First-principles data

Q: What does DFT-HSE06 give for ZrVS3Se (space group Pm) (+0.75% uniaxial strain along [010])?
A: The largest spin moment on one atom is 1.175 μB.

Q: What does DFT-PBEsol give for Ta2VO6 (space group P42/mnm) (+1% biaxial strain in the (001) plane) (remark: not the ground state)?
A: The largest spin moment on one atom is 2.162 μB, the energy relative to the unstrained cell is 2.343 meV/atom and the mean in-plane stress, positive in tension is 3.594 GPa.

Q: What does DFT-HSE06 give for the potassium manganese chloride K3MnCl5 (space group I4/mcm, No. 140) (FM spin arrangement)?
A: The largest spin moment on one atom is 4.441 μB.

Task: estimate the LDA+U result for NpBr3 (neptunium tribromide) (space group P6_3/m, No. 176) (+2.4% (0001) biaxial strain).
Answer: largest spin moment on one atom 4.035 μB, energy relative to the unstrained cell 3.691 meV/atom and mean in-plane stress, positive in tension 0.919 GPa

Task: estimate the WC result for the barium lanthanum iron sulfide BaLa2FeS5 (space group I4/mcm, No. 140) (AFM stacking of FM (101) layers).
Answer: largest spin moment on one atom 2.997 μB

Task: estimate the HSE06+D3 result for C12H12Br2Cl2CuN2 (space group P-1, No. 2).
Answer: largest spin moment on one atom 0.585 μB

Task: estimate the HSE12 result for VRhPd6 (space group P4/mmm) (remark: doubtful: the cells may be in different spin or electronic states, so their differences needn't come from the stated change).
Answer: largest spin moment on one atom 1.988 μB

Measurements on MgMnO3 (R-3) find an ordered moment of 2.527 μB (for Mn, 3 K, powder neutron diffraction).
Task: estimate the DFT-PBEsol result for the magnesium manganese oxide MgMnO3 (space group Cmcm, No. 63) (remark: not the ground state).
Answer: largest spin moment on one atom 2.515 μB, magnetocrystalline anisotropy (positive for an easy axis) -0.004 meV/atom, magnetocrystalline anisotropy per volume (positive for an easy axis) -0.053 MJ/m³ and orbital moment of the most magnetic element -0.025 μB

Task: estimate the r²SCAN+rVV10 result for C4H8CuN2O4 (space group P2_1/c, No. 14).
Answer: largest spin moment on one atom 0.635 μB

Task: estimate the DFT-r2SCAN result for the sodium gold cobalt oxide Na2AuCoO4 (space group Pm, No. 6) (at 2 GPa).
Answer: largest spin moment on one atom 1.591 μB

Q: What does DFT-PBEsol give for Sr2CuN2O8 (space group C2/m, No. 12)?
A: The largest spin moment on one atom is 0.044 μB.

As measured, unstrained NiWO4 (P2/c) has an ordered moment of 2.25 μB (single crystal, for Ni, single-crystal neutron diffraction).
Q: What does mBEEF give for wolframite-type nickel tungstate (+3% strain applied along the [010] axis)?
A: The largest spin moment on one atom is 1.686 μB.

Experimentally, MnS (wurtzite, P63mc) at ambient pressure has an ordered moment of 5 μB (for Mn).
Task: estimate the HSE12s result for gamma-manganese sulfide (space group P6_3mc, No. 186) (at 1.5 GPa) (remark: not the ground state).
Answer: largest spin moment on one atom 4.566 μB

Task: estimate the CAM-B3LYP result for Cd2Mn2SSe3 (space group P1, No. 1) (+2.4% strain applied along the [001] axis).
Answer: largest spin moment on one atom 4.483 μB

When La2MnNiO6 (double perovskite) is measured, the ordered moment is 3 μB (ceramic, for Mn, neutron diffraction).
Q: What does DFT-HSE06 give for rhombohedral La2MnNiO6?
A: The largest spin moment on one atom is 3.071 μB.

Q: What does r²SCAN-L give for the titanium vanadium oxide TiVO4 (space group C2/m, No. 12)?
A: The largest spin moment on one atom is 0.936 μB.

Task: estimate the PBE+U result for Gd3Si2P4 (space group C2/c).
Answer: largest spin moment on one atom 6.990 μB

Task: estimate the DFT-HSE06 result for CrVF6 (space group R-3) (on the lattice of CrMoF6).
Answer: largest spin moment on one atom 2.884 μB

Task: estimate the DFT-r2SCAN result for Sr2FeAsO6 (space group I4/m, No. 87) (AFM stacking of FM (110) layers).
Answer: largest spin moment on one atom 4.022 μB and median energy of the optical transitions 6.622 eV

Task: estimate the DFT-PBEsol result for Ba6Ni5O15 (space group R32).
Answer: largest spin moment on one atom 1.510 μB

Q: What does vdW-DF-C09 give for the silver manganese fluoride Ag2MnF6 (space group C2/m, No. 12)?
A: The largest spin moment on one atom is 2.716 μB.

Task: estimate the r²SCAN0 result for C12H36Cl12O6S6Tc3 (space group P-1).
Answer: largest spin moment on one atom 2.593 μB

Task: estimate the DFT-HSE06 result for LiMnAsO (space group Pmma, No. 51).
Answer: largest spin moment on one atom 3.362 μB

Q: What does vdW-DF-C09 give for OsS2Br12 (space group C2/m, No. 12)?
A: The largest spin moment on one atom is 1.224 μB.

Q: What does DFT-r2SCAN give for H4MnAs3NS6 (space group R3, No. 146) (+2.25% (0001) biaxial strain)?
A: The largest spin moment on one atom is 4.460 μB, the energy relative to the unstrained cell is 3.678 meV/atom and the mean in-plane stress, positive in tension is 1.354 GPa.

As measured, CuCrO2 (R-3m) has an ordered moment of 2.8 μB (for Cr, give or take 0.2, the largest moment of an elliptical helix, at 5 K, by neutron diffraction, on a single crystal).
Q: What does DFT-r2SCAN give for 2H delafossite cuprous chromite (-0.75% (0001) biaxial strain)?
A: The largest spin moment on one atom is 2.738 μB.

Q: What does DFT-HSE06 give for the calcium vanadium oxide Ca3V2O6 (space group R-3c, No. 167)?
A: The largest spin moment on one atom is 1.849 μB.

Task: estimate the HSE12 result for PuNTe (space group P4/nmm, No. 129).
Answer: largest spin moment on one atom 3.651 μB

Task: estimate the DFT-r2SCAN result for the titanium vanadium oxide TiVO3 (space group R3c, No. 161).
Answer: largest spin moment on one atom 2.130 μB

In the lab, unstrained KCoF3 (P4/mmm) shows an ordered moment of 3.33 μB (powder, for Co, neutron diffraction).
Q: What does DFT-r2SCAN give for KCoF3 (space group P4/mmm) (+1.5% uniaxial strain along [001])?
A: The largest spin moment on one atom is 2.733 μB and the uniaxial stress, positive in tension is 2.105 GPa.

Task: estimate the MS-PBEl result for the cadmium nickel oxide Cd2NiO3 (space group P-3m1, No. 164) (all spins aligned parallel).
Answer: largest spin moment on one atom 1.631 μB

Task: estimate the DFT-HSE06 result for CrGa intermetallic (space group Fd-3m, No. 227).
Answer: largest spin moment on one atom 3.923 μB